Formula & Symmetry & Case & experimental value & Functional & Result \\
\hline
Li$_3$AgH$_4$S$_4$ & P2 & - & - & DFT-HSE06 & volume 16.4 Å³ per atom \\
MoSi2-type Au$_2$Al & I4/mmm & - & - & DFT-PBEsol & density of states within about 0.4 eV of the Fermi level 0.238 states/eV per atom \\
Heusler MnCo$_2$Ge & - & - & saturation moment per atom 1.245 μB (5 K, SQUID magnetometry) & DFT-HSE06 & net moment 1.31 μB per atom \\
TaVCo$_2$Ni$_2$Si$_6$ & Pm & superlattice period 1 + 1 & - & SevenNet-l3i5 (machine-learned potential) & bulk modulus 176 GPa \\
MgYCuAs$_2$ & P3m1 & - & - & DFT-r2SCAN & energy of formation -1.00 eV per atom \\
AuGaS$_2$ & I$\bar{4}$2d & - & - & DFT-PBEsol & density 6.493 g/cm³; mean distance to the nearest neighbour 2.359 Å; lattice constant a 5.614 Å; lattice constant c 10.73 Å; mean distance from Au to its 4 nearest neighbours 2.478 Å \\
BaLiCuO$_2$ & Imma & superlattice period 1 + 1 & - & MACE-MPA-0 (machine-learned potential) & bulk modulus 63 GPa \\
PdPbSe & Pca21 & - & - & DFT-HSE06 & calculated band gap 0.00 eV \\
Zr4RhFe & I422 & - & - & DFT-r2SCAN & lattice constant a 6.360 Å; lattice constant c 5.759 Å; density 7.465 g/cm³; mean distance to the nearest neighbour 2.750 Å; mean distance from Fe to its 10 nearest neighbours 2.776 Å \\
PdNiIn$_2$Bi & P3m1 & - & - & MS2 & density of states within about 0.4 eV of the Fermi level 0.489 states/eV per atom \\
TaNbPd$_6$ & Pmm2 & superlattice period 1 + 1 & - & MACE-MPA-0 (machine-learned potential) & volume 15.6 Å³ per atom \\
FeCo$_2$Ga & Fm$\bar{3}$m & - & volume 11.80 Å³/atom (diffraction) & DFT-PBEsol & volume 11.2 Å³ per atom \\
LaRuAl$_3$ & Pm$\bar{3}$m & - & - & DFT-PBEsol & energy of formation -0.48 eV per atom \\
AgHfZrPd & P4mm & - & - & DFT-r2SCAN & density of states within about 0.4 eV of the Fermi level 0.478 states/eV per atom \\
Hf$_4$Ni & I4/mmm & - & - & DFT-r2SCAN & energy of formation -0.15 eV per atom \\
chalcopyrite AgGaS$_2$ & I$\bar{4}$2d & - & formation enthalpy -302.8 kJ/mol (298 K, EMF) & PET-MAD-S 1.6 (machine-learned potential) & energy of formation -0.66 eV per atom \\